First-principles data

* manganese arsenide MnAs (space group Pnma, no. 62): PBE density of states within about 0.2 eV of the Fermi level 0.553 states/eV per atom, spin polarisation near the Fermi level -28.20 %, largest spin moment on one atom 1.847 μB [observed: MnAs (P63/mmc): ordered moment 2.7 μB (powder, for Mn, 293 K, form factor extrapolated to H = 0, neutron diffraction)]
* MgYAg intermetallic (space group P-62m, no. 189): PBEsol energy of formation -0.3 eV per atom
* SbNbS4 (space group P-6m2, no. 187): PBE+D3(BJ) lattice constant a 3.410 Å, lattice constant c 12.01 Å
* Pb3SeTe2 (space group P-3m1, no. 164), (10-10) surface plane, 7.8 Å film: PBEsol mean distance to the nearest neighbour 2.957 Å, distance between the film's outermost nuclei 6.958 Å, shortest distance between two atoms 2.820 Å
* ordered Na0.5Li0.5AlSe2 (space group C2221, no. 20), neutral Va_Na, 32-atom cell, from the pure elements: WC (remark: doubtful: it includes the strain energy of another functional's geometry) defect formation energy 3.0 eV
* HfZrS4 (space group P21/m), In substituting for Zr, 1 in 4: HSE06 (remark: doubtful) net spin moment of the cell 0.000 μB, largest spin moment on one atom 0.000 μB
* calcium copper silicide CaCu2Si2 (space group I4/mmm, no. 139), (100) surface plane, 8.1 Å film: PBE work function 4.1 eV
* Pd11AuAl18 intermetallic (space group P31m, no. 157): r2SCAN density of states within about 0.4 eV of the Fermi level 0.216 states/eV per atom
* manganese mercury sulfide Mn2HgS3 (space group Imm2, no. 44), (100) surface plane, 6.1 Å film: revPBE largest spin moment on one atom 4.554 μB
* Al3As2Sb (space group P3m1, no. 156), P_Sb, 1 in 4: PBE+D3 calculated widest gap near the Fermi level 0.982 eV, calculated gap between filled and empty levels 0.982 eV
* ordered Si0.5Ge0.5 (space group P3m1, no. 156), (11-20) surface plane, 3.9 Å film, hydrogen-capped: PBEsol electron affinity 2.9 eV
* ZnBi intermetallic (space group Pbca, no. 61), (010) surface plane, 12.2 Å film: PBE work function 4.1 eV
* In2SbBi, (11-20) surface slab, about 7 Å thick ({110} on the underlying cubic axes), with P for the outermost Bi: HSE06 calculated smallest direct gap 0.873 eV
* beta-MgCl2 (space group P-3m1, no. 164): LDA (remark: doubtful: it includes the strain energy of another functional's geometry) energy of formation -2.1 eV per atom [observed: MgCl2 (hexagonal, R-3m): formation enthalpy -641.3 kJ/mol (298 K)]
* zinc blende BAs: r2SCAN energy of formation -0.1 eV per atom
* Li4CdP2 (space group R-3m), (11-20) surface, 8.7 Å film: BLYP electron affinity 2.5 eV
* InB5Al2N8 (space group I-4m2, no. 119), neutral Al_B (4-fold site), 32-atom cell, from the pure elements: PBEsol defect formation energy -1.3 eV
* titanium niobium boride TiNbB2 (space group Amm2, no. 38), (010) surface plane, 4.9 Å film: PBEsol density of states within about 0.2 eV of the Fermi level 0.971 states/eV per atom
* Ti2ZrCN2 (space group I4mm, no. 107), neutral N_C, 30-atom cell, from the pure elements: PET-MAD-S 1.6 (machine-learned potential) defect formation energy -1.6 eV
* indium telluride InTe (space group I4/mcm, no. 140), Ga_In (10-fold site), 1 in 16: PET-OMat-S (machine-learned potential) substitution energy 0.4 eV
* CoZnAsBr (space group R3m), (11-20) surface, 5.3 Å film: LDA density of states within about 0.2 eV of the Fermi level 0.846 states/eV per atom
* ordered Ge0.1Si0.9 (space group R3m, no. 160), Ga_Si (site 5 of 9), 1 in 36: PBEsol0 (remark: doubtful: the k-mesh, or the interpolation on it, may be too coarse) calculated widest gap near the Fermi level 0.968 eV
* ordered Mg0.5Zn0.5O (space group P3m1, no. 156), P_O (next to 3 Mg and 1 Zn), 1 in 18: mBJ net spin moment of the cell 1 μB, largest spin moment on one atom 0.420 μB
* TiSeTe (space group P3m1, no. 156), two-dimensional crystal, 1 layer: rev-vdW-DF2 cleavage energy 0.4 J/m²
* 1T-TaSe2, two-dimensional crystal, 1 layer: PBE+D3(BJ) work function 4.6 eV [observed: TaSe2 (P63/mmc): work function 5.5 eV (film, 4 layers, in-situ ultraviolet photoemission)]
* ordered AlP0.5Sb0.5 (space group R3m, no. 160), neutral Va_P, 28-atom cell, from the pure elements: r2SCAN (remark: doubtful: it includes the strain energy of another functional's geometry) defect formation energy 4.2 eV
* tin silicide SnSi2 (space group P3m1, no. 156), Sb_Sn (site 1 of 4), 1 in 12: PBEsol density of states within about 0.4 eV of the Fermi level 0.190 states/eV per atom
* Ga3Sn intermetallic (space group Cm, no. 8), (010) surface plane, 7.8 Å film: PBE (remark: doubtful) density of states within about 0.2 eV of the Fermi level 0.252 states/eV per atom
* Ga3AsN2 (space group Cmc21, no. 36): mBJ calculated band gap 2.4 eV
* ordered KTa0.5Nb0.5O3 (space group Fm-3m, no. 225), neutral Ta_Nb, 40-atom cell: HSE06@PBE calculated widest gap near the Fermi level 3.690 eV, calculated gap between filled and empty levels 3.690 eV [observed: undoped KTa0.5Nb0.5O3 (alloy): band gap 3.6 eV]
* GaAlO3 (space group R-3): HSE06@PBE calculated band gap 5.9 eV [observed: GaAlO3 (alloy, R-3c): band gap 6.45 eV (film, XPS energy-loss onset)]
* rubidium sulfide Rb2S3 (space group Cmc21, no. 36), (100) surface plane, 3.7 Å film: PBE+D3(BJ) ionization potential 4.6 eV